Na3ScF6 (P21/c): calculated and measured properties

Volume
- experiment: 13.20 Å³/atom (diffraction)
- calculated, PET-OMat-S (machine-learned potential): 13.67 Å³/atom
- calculated, r2SCAN+D3(BJ): 12.65 Å³/atom
- calculated, r2SCAN+rVV10: 12.65 Å³/atom
- calculated, PBE: 13.75 Å³/atom
- calculated, PBEsol: 13.11 Å³/atom
- calculated, HSE06: 13.28 Å³/atom
- calculated, r2SCAN: 12.89 Å³/atom
- calculated, PET-MAD-S 1.6 (machine-learned potential): 12.85 Å³/atom

Density
- experiment: 2.87 g/cm³ (β, X-ray density, X-ray diffraction)
- calculated, HSE06: 2.847 g/cm³
- calculated, r2SCAN+rVV10: 2.99 g/cm³
- calculated, r2SCAN: 2.94 g/cm³
- calculated, PBE: 2.75 g/cm³
- calculated, PBEsol: 2.887 g/cm³

Bulk modulus
- experiment: 46 GPa (single crystal, high-pressure single-crystal X-ray diffraction)
- calculated, r2SCAN+rVV10: 52 GPa
- calculated, r2SCAN: 49 GPa

Melting point
- experiment: 894 °C, or 1167 K (congruent)
- experiment: 885 °C, or 1158 K (congruent)
- experiment: 890 °C, or 1163 K (congruent)
- calculated, PET-MAD corrected by r2SCAN, by thermodynamic integration: 1150 K